Calculated properties

Compound, Space group, System, Theory, Result, expt.
W3Nb2, I4/mmm, in the W3Mo2 lattice, PBEsol, nearest-neighbor distance averaged over all atoms 2.715 Å; mean distance between the niobium site and the 8 closest atoms 2.741 Å, -
SnGe2Si2, Cm, -, MACE-MPA-0 (machine-learned potential), Hill shear modulus 31.65 GPa; Young's modulus (Voigt–Reuss–Hill average) 82.11 GPa; Poisson's ratio (Hill) 0.297; HV (empirical estimate) 4.779 GPa; longitudinal sound speed in the polycrystalline material 4.989 km/s; transverse acoustic velocity vT in polycrystalline form 2.680 km/s, -
Li3As, P6/mmm, -, HSE06@PBE, calculated minimum direct band gap 1.787 eV, -
BiSBr, -, "sheet, +0.75% biaxial strain in its plane", PBE, lowest optical phonon frequency at Γ (imaginary shown as negative) -40.47 1/cm, -
ZrTi4Nb3N8, R3m, under uniaxial strain of +3% in the [0001] direction, LDA, unit-cell parameter a 2.995 Å; lattice parameter c 61.53 Å; volumetric mass density 7.017 g cm⁻³; nearest-neighbor distance averaged over all atoms 2.129 Å; minimum first-shell distance around N 2.087 Å; longest N bond length in the first coordination shell 2.244 Å, -
AlZn, P-6m2, -, PBEsol, formation energy from the elements 0.06 eV atom⁻¹, -
V3Se4, C2/m, +2% biaxial (001) strain at constant perpendicular cell length, PET-OMat-S (machine-learned potential), elastic strain energy 5.329 meV/atom; average in-plane stress (tensile positive) 2.293 GPa, -
LaYOsMg, F-43m, -, PET-MAD-S 1.6 (machine-learned potential), lowest optical phonon frequency at Γ (imaginary shown as negative) 84.63 1/cm, -
Li4MnCo3O8, R-3m, -, PBEsol, largest local magnetic moment (spin contribution) 2.294 μ_B, -
IrPt2NiSi4, Pm, -1.5% biaxial strain in the (001) plane, PBEsol, density of states N(E) averaged over approximately EF ± 0.2 eV 0.245 states/eV per atom; elastic strain energy 6.910 meV/atom; average in-plane stress (tensile positive) -5.362 GPa, -
Sn2GeSi, P-4m2, "biaxial ε∥ = -1.5%, (001) plane", PET-OMat-S (machine-learned potential), elastic strain energy 3.446 meV/atom; average in-plane stress (tensile positive) -1.294 GPa, -
ScAlN2, C2/m, -, HSEsol, calculated band gap 2.67 eV, -
Cu7Ni, Fm-3m, -, PET-OMat-S (machine-learned potential), average volume per atom 11.6 Å³ per atom, -
SrTiO3, P6_3/mmc, "biaxial ε∥ = +2.4%, (0001) plane", rigid-ion Morse (force field), average volume per atom 13.0 Å³ per atom, unstrained SrTiO3 (Pm-3m): volume 11.91 Å³/atom (diffraction)
C14 SrMg2, P63/mmc, -, PBE, formation energy from the elements -0.11 eV atom⁻¹, "formation enthalpy -21.3 kJ/mol, or -0.0737 eV/atom (MgZn2 type (C14), 298 K)"
Ti2VPt, Fm-3m, -, PET-OMat-S (machine-learned potential), Hill shear modulus 51.22 GPa; Young's modulus (Voigt–Reuss–Hill average) 138.4 GPa; elastic tensor component C11 227.7 GPa; elastic tensor component C12 118.2 GPa; elastic tensor component C44 48.98 GPa; Poisson's ratio (Hill) 0.351, -
In4O4SeS, P-6m2, -, PBE0, calculated minimum direct band gap 0.732 eV, -
TaWSSe3, Pm, +1.5% uniaxial strain along [100], r²SCAN+D3(BJ), density of states N(E) averaged over approximately EF ± 0.4 eV 0.299 states/eV per atom; elastic strain energy 2.508 meV/atom; tension-positive uniaxial stress 2.684 GPa, -
trigonal Se, P3_121, -, r²SCAN+D3(BJ), calculated minimum direct band gap 1.268 eV, smallest direct gap 1.95 eV (at an unstated temperature)
WMoS3Se, P3m1, -, r²SCAN+D3(BJ), average volume per atom 18.5 Å³ per atom, -
CdAs2, I4_122, -, PBEsol, unit-cell parameter a 7.941 Å; lattice parameter c 4.664 Å; volumetric mass density 5.923 g cm⁻³; nearest-neighbor distance averaged over all atoms 2.530 Å; minimum first-shell distance around Cd 2.685 Å; longest Cd bond length in the first coordination shell 2.685 Å, "a = 7.954, c = 4.678 Å (tetragonal, 300 K), density 5.86 g/cm³ (293 K)"
Ba4HfZrTi2O12, I4/mmm, "biaxial ε∥ = +0.5%, (001) plane", PBEsol, directionally averaged hole effective mass (harmonic mean) 1.206 mₑ; elastic strain energy 0.665 meV/atom; average in-plane stress (tensile positive) 1.780 GPa, -
PtZnSn8, C222, -, PET-OMat-S (machine-learned potential), Hill shear modulus 14.89 GPa; Young's modulus (Voigt–Reuss–Hill average) 40.33 GPa, -
face-centered cubic Pt, -, -, TPSS, average volume per atom 15.4 Å³ per atom, volume 15.09 Å³/atom (diffraction)